Computed values

DFT-LDA predicts that TaWMoP3 [Cm] (-3% biaxial strain in the (100) plane, other dimensions held) has a density of states within about 0.2 eV of the Fermi energy of 0.458 states/eV per atom. DFT (PBEsol) gives HfTi3C3N [R3m] (under biaxial strain of -1% in the (0001) plane) a strain component in the direction normal to (0001) of 0.521 %. DFT (PBE) predicts that Li4SiCO6 [C2] has a theoretical smallest valence-to-conduction band gap at the same k-point of 3.734 eV. In the lab, TlCl (Pm-3m) shows a volume of 29.68 Å³/atom (diffraction). DFT (PBEsol) predicts that TlCl [F-43m] has a cell volume per atom of 43.3 Å³ per atom. DFT-LDA predicts that Pd4InGa [P-6m2] has a density of states within about 0.2 eV of the Fermi energy of 0.286 states/eV per atom. PW91 predicts that Sr2CuO3 (strontium copper oxide) [Immm] (in the unit cell of Ca2CuO3) has a density of states within about 0.2 eV of the Fermi energy of 0.106 states/eV per atom. When unstrained K2PdCl4 (P4/mmm) is measured, the optical gap is 1.83 eV (single crystal, 8 K, optical absorption). HSE06 hybrid DFT predicts that K2PdCl4 (potassium palladium chloride) [P4/mmm] (under biaxial strain of +1.2% in the (100) plane) has a theoretical energy band gap of 2.74 eV. PW91 predicts that Ti2ZrNbGe2Si6 [C222] (under biaxial strain of +1.6% in the (010) plane) has a theoretical energy band gap of 0.00 eV. optB88-vdW gives 3R-MoS2 [R3m] a theoretical energy band gap of 0.92 eV. r²SCAN+rVV10 predicts that SnGe4SeTe4 [Cm] (under biaxial strain of -3% in the (100) plane) (remark: doubtful: the gap is so narrow that the bands may be inverted) has a hole effective mass (harmonic mean over directions) of 0.159 m_0. CHGNet 0.3.0 (machine-learned potential) gives intermetallic CoNi2Sn6 [I4/mmm] (under biaxial strain of -2.4% in the (001) plane) a cell volume per atom of 19.9 Å³ per atom. DFT (PBEsol) predicts that Li2Mg4CoAu [R-3m] (+2.4% uniaxial strain along [0001], other dimensions held) has a mean nearest-neighbour distance of 2.743 angstrom, a shortest Li–neighbor distance in the first coordination shell of 2.734 angstrom and a first-shell Li bond distance (max.) of 3.229 angstrom.